Computed values

r2SCAN meta-GGA gives TaNbMo6 (P4/mmm) (+2% biaxial strain in the (100) plane) a cell volume per atom of 16 Å³ per atom.

HSE06 hybrid DFT predicts that Al5P3BiSb (R3m) has a theoretical band gap of 0.3 eV.

GGA-PBEsol predicts that tricopper antimonide (I4/mmm) has a heat of formation of 0.1 eV atom⁻¹. As measured, Cu3Sb (phase not stated) has a formation enthalpy of -2.5 kcal/mol (298 K).

GGA-PBEsol predicts that Ti2Ir2RhPt3 (Fmmm) has a B_0 of 289 GPa.

HSE06 hybrid DFT predicts that Cu2ZnSnSe3Te (Cm) (-2.4% (001) biaxial strain) has a cell volume per atom of 24 Å³ per atom.

HSEsol predicts that In2AlNSb2 (P3m1) has a cell volume per atom of 25 Å³ per atom.

HSE06 hybrid DFT predicts that Ca4NSbTe (Cmcm) has a theoretical band gap of 1.4 eV.

optB88-vdW gives In2Ga3P2As3 (Imm2) (+2% (001) biaxial strain) a theoretical band gap of 0.0 eV.

GGA-PBEsol predicts that TaNb3CN (Imm2) has a B_0 of 221 GPa.

DFT-LDA predicts that SnPb3 intermetallic (R3m) has a heat of formation of 0.2 eV atom⁻¹.

HSE06 hybrid DFT gives Al3BP3As (Pmm2) a theoretical band gap of 1.3 eV.

rigid-ion Morse (force field) gives zirconium germanate (I41/amd) a cell volume per atom of 12 Å³ per atom. When ZrGeO4 (I41/a) is measured, the volume is 10.41 Å³/atom (diffraction).

PET-OMat-S (machine-learned potential) predicts that YCoAl2 intermetallic (Cmcm) (+1.5% strain along [100], no Poisson relaxation) (remark: without LO-TO splitting) has a highest optical phonon frequency at Γ of 331 cm⁻¹.

r2SCAN+D3(BJ) predicts that CsRbSrTe2O8 (R3m) has a cell volume per atom of 18 Å³ per atom.

GGA-PBEsol gives Co3GaAl2 intermetallic (P4/mmm) a cell volume per atom of 11 Å³ per atom.

HSE06 hybrid DFT predicts that strontium platinum germanide (SrPtGe3) (I4mm) (under 5 GPa) has a cell volume per atom of 20 Å³ per atom.

r2SCAN+D3(BJ)-ATM+SOC predicts that K2MgSiS4 (I-42m) has a heat of formation of -1.4 eV atom⁻¹.

DFT-LDA gives TiWMoIr (F-43m) a cell volume per atom of 15 Å³ per atom.

r2SCAN meta-GGA gives TaRuAs (F-43m) a hole effective mass (harmonic mean over directions) of 0.617 mₑ.

GGA-PBEsol gives Cs3RbCu2P2 (Pm) a lowest Γ-point phonon frequency excluding acoustic modes (imaginary reported as negative) of 38.13 cm⁻¹.

PET-OMAD-S (machine-learned potential) gives magnesium yttrium arsenide (Mg2YAs2) (P-3m1) a cell volume per atom of 22 Å³ per atom.

HSE06 hybrid DFT predicts that Mg3AuZn2 intermetallic (P4/mmm) (remark: doubtful: the k-mesh, or the interpolation on it, may be too coarse) has an electronic DOS in a window of about ±0.2 eV centered on the Fermi energy of 0.213 states/eV per atom.

r2SCAN+rVV10 gives Ga2AlBi3 intermetallic (Pmm2) an electronic DOS in a window of about ±0.4 eV centered on the Fermi energy of 0.073 states/eV per atom.

r2SCAN meta-GGA gives Ga5P2As2Sb (I-4m2) a cell volume per atom of 23 Å³ per atom.